r²SCAN run on NiPd3Fe4 [I4/mmm], (001)-plane biaxial strain: -0.8% finished: total magnetic moment per atom = 1.71 μB per atom
PBEsol run on 5H-CrBaO3, lattice fixed to that of BaVO3 finished: total magnetic moment per atom = 0.40 μB per atom
PBEsol run on UPTe [I4/mmm] finished: total magnetic moment per atom = 0.50 μB per atom; vs lab value: saturation moment per atom 0.4567 μB (5 K, spontaneous moment from easy-axis magnetisation)
PBEsol run on Rb2CuNiCl6 [P-3m1] finished: total magnetic moment per atom = 0.10 μB per atom
PBEsol run on V2Sc2O7 [C2/m], FM state finished: total magnetic moment per atom = 0.18 μB per atom
HSE06 run on V5Te8 [C2/m] finished: total magnetic moment per atom = 0.70 μB per atom
WC run on γ-Ni2SiO4, -0.5% uniaxial deformation along [111] finished: total magnetic moment per atom = 0.57 μB per atom
mBEEF run on GaMnCuS3 [P1], up-up-down-down antiferromagnetic order finished: total magnetic moment per atom = 0.00 μB per atom